LaIr2 (space group Fd-3m); HSE06+D3; formation energy -0.83 eV per atom
cotunnite-type ThS2; OFR2; lattice constant a 7.222 Å; lattice constant b 4.252 Å; lattice constant c 8.585 Å [expt.: a = 7.263, b = 4.267, c = 8.617 Å (diffraction, on the paper's own axes)]